Within hybrid DFT (HSE06), C<sub>17</sub>H<sub>15</sub>ClO<sub>3</sub>S (P-1) is found to have a calculated band gap of 4.2 eV.
Within hybrid DFT (HSE06), Na2UF6 (Immm) is found to have a calculated band gap of 3.6 eV.
Ba<sub>3</sub>ZnNb<sub>2</sub>O<sub>9</sub> (P-3m1) was studied in hybrid DFT (HSE06), where its calculated band gap equals 4.3 eV.
PaMnAsO (P4/nmm) was studied in hybrid DFT (HSE06), where its calculated band gap equals 0.0 eV.
Within hybrid DFT (HSE06), Tl<sub>2</sub>PbI<sub>2</sub>Br<sub>2</sub> (I4/mmm) is found to have a calculated band gap of 2.5 eV.
Na3PuHf2Te6 (C2/m) was studied in hybrid DFT (HSE06), where its calculated band gap equals 0.0 eV.
Within hybrid DFT (HSE06), NaZn<sub>2</sub>GaO<sub>4</sub> (I-42m) is found to have a calculated band gap of 3.4 eV.
Ti<sub>2</sub>AuIn (Pmmm) was studied in DFT (r2SCAN), where its calculated band gap equals 0.0 eV.
AcNF (C2/m) was studied in hybrid DFT (HSE06), where its calculated band gap equals 1.6 eV.
Within hybrid DFT (HSE06), CaSO<sub>4</sub> (P6<sub>2</sub>22) is found to have a calculated band gap of 7.6 eV.
Within hybrid DFT (HSE06), K<sub>7</sub>SrGd<sub>2</sub>B<sub>15</sub>O<sub>30</sub> (R32) is found to have a calculated band gap of 6.1 eV.
fülöppite Pb<sub>3</sub>Sb<sub>8</sub>S<sub>15</sub> was studied in r²SCAN+rVV10, where its calculated band gap equals 1.8 eV. As measured, it has a band gap of 1.63 eV (powder, diffuse reflectance absorption edge).
Within r²SCAN+U, Cu2NiTeO6 (I212121) is found to have a calculated band gap of 1.0 eV.
Within hybrid DFT (HSE06), Np<sub>2</sub>O<sub>4</sub>F (R-3m) is found to have a calculated band gap of 0.0 eV.
Within hybrid DFT (HSE06), C<sub>5</sub>H<sub>13</sub>N<sub>3</sub>O<sub>3</sub> (P-1) is found to have a calculated band gap of 5.7 eV.
Sb<sub>3</sub>SeBr<sub>7</sub> (P3m1) was studied in hybrid DFT (HSE06), where its calculated band gap equals 2.3 eV.
Fr<sub>3</sub>NbF<sub>7</sub> (Cm) was studied in hybrid DFT (HSE06), where its calculated band gap equals 2.2 eV.
Na<sub>3</sub>SbTe<sub>3</sub> (P2<sub>1</sub>3) was studied in hybrid DFT (HSE06), where its calculated band gap equals 2.1 eV.
Bi<sub>2</sub>(SeO<sub>3</sub>)<sub>3</sub> (P2<sub>1</sub>/c) was studied in hybrid DFT (HSE06), where its calculated band gap equals 4.8 eV.
Within hybrid DFT (HSE06), YP<sub>5</sub> (P2<sub>1</sub>/m) is found to have a calculated band gap of 0.7 eV.
Within hybrid DFT (HSE06), Na2TlYF8 (Pmmm) is found to have a calculated band gap of 5.0 eV.
Sc<sub>2</sub>ZrRh (Imm2) was studied in DFT (r2SCAN), where its calculated band gap equals 0.0 eV.
La<sub>2</sub>SiO<sub>4</sub>I<sub>2</sub> (P-1) was studied in hybrid DFT (HSE06), where its calculated band gap equals 4.6 eV.
Within hybrid DFT (HSE06), CsBaNbS4 (P21/m) is found to have a calculated band gap of 3.2 eV.